Calculated properties

* cubic perovskite ScLaO3 (Pm-3m): r²SCAN theoretical band gap 3.27 eV; vs lab value: ScLaO3 (Pnma): band gap = 6.0 eV (onset of optical conductivity)
* Pb2MgBr6 (P-3m1): PET-OMAD-S (machine-learned potential) heat of formation -1.10 eV atom⁻¹
* Co4GeTi (P-6m2), at a pressure of 10 GPa: PBE (V − V_0)/V_0 -4.657 %
* spinel CdIn2O4: CHGNet 0.3.0 (machine-learned potential) volume 14.5 Å^3/atom; vs lab value: volume = 13.75 Å³/atom (diffraction)
* MgZn4O5 (Cm), +2% biaxial strain in the (100) plane: AM05 electron band mass 0.19 m_e
* TiW7 (P2/m): r²SCAN density of states within about 0.2 eV of the Fermi energy 0.438 states/eV per atom
* NbAlN (P4/nmm): PBE unit-cell edge length a 2.967 angstrom, c 9.007 angstrom, density 5.606 g cm⁻³, average nearest-neighbor distance 2.291 angstrom
* rhombohedral graphite (C) (R-3m), started as R-3m (form 1): rVV10 volume 8.9 Å^3/atom; vs lab value: volume = 8.74 Å³/atom (diffraction)
* InSe, isolated sheet: HSE06@PBE conduction band minimum below the vacuum level 4.35 eV
* MnFe6Co (P4/mmm), P4/mmm site ordering, fraction of unlike pairs = 100%: r2SCAN+rVV10 density of states within about 0.4 eV of the Fermi energy 0.725 states/eV per atom, DOS spin polarization near E_F -43.75 %, largest local spin magnetic moment μ_spin 3.057 μ_B
* Ni8Ge3Si (P-6m2): MACE-MPA-0 (machine-learned potential) heat of formation -0.33 eV atom⁻¹
* Ni (I4/mmm): PBEsol density 9.306 g cm⁻³, average nearest-neighbor distance 2.398 angstrom, unit-cell edge length a 2.891 angstrom, c 2.507 angstrom, Ni-site bond length averaged over the 10 nearest neighbours 2.420 angstrom; vs lab value: Ni (fcc, Fm-3m): density = 8.8 g/cm³ (298 K)
* ZnMg3 (P63/mmc): LDA density of states within about 0.2 eV of the Fermi energy 0.317 states/eV per atom
* IrAl (Pm-3m), with the lattice vectors of NiAl: LDA (remark: without LO-TO splitting) maximum zone-center phonon frequency (no LO-TO splitting) 400 cm^-1
* Mg2AsCl (R3m), +1.5% (0001) biaxial strain: HSE06 theoretical band gap 0.67 eV
* LiPd2Sn (Fm-3m): PET-OMat-S (machine-learned potential) volume 16.0 Å^3/atom; vs lab value: volume = 15.36 Å³/atom (diffraction)
* BaGaGeH (P3m1), +3% (11-20) biaxial strain: r²SCAN lowest optical phonon frequency at Γ (imaginary shown as negative) 88.44 cm^-1
* TiO2 (Pnma), +1.5% biaxial strain in the (010) plane: PBEsol longest O–neighbour distance in the first coordination sphere 2.013 angstrom, strain component in the direction normal to (010) -1.206 %
* cubic perovskite PbSnO3: PBEsol volume 13.6 Å^3/atom; vs lab value: PbSnO3 (Fd-3m): volume = 15.39 Å³/atom (diffraction)
* SnSb2Te4, isolated sheet: PBEsol ionisation energy 4.87 eV
* Cd3Zn2S5 (I4/mmm), on the lattice of Mg3Zn2S5: PBEsol (remark: without LO-TO splitting) maximum zone-center phonon frequency (no LO-TO splitting) 325 cm^-1
* VNbC2 (P-6m2), with the lattice vectors of TaNbC2: PBE theoretical band gap 0.00 eV
* W3Mo5N8 (P3m1), +2% (0001) biaxial strain: PBE strain component in the direction normal to (0001) -1.225 %
* Cd2HgTe3 (I-4m2), -2.4% (001) biaxial strain: PET-OMAD-S (machine-learned potential) volume 33.9 Å^3/atom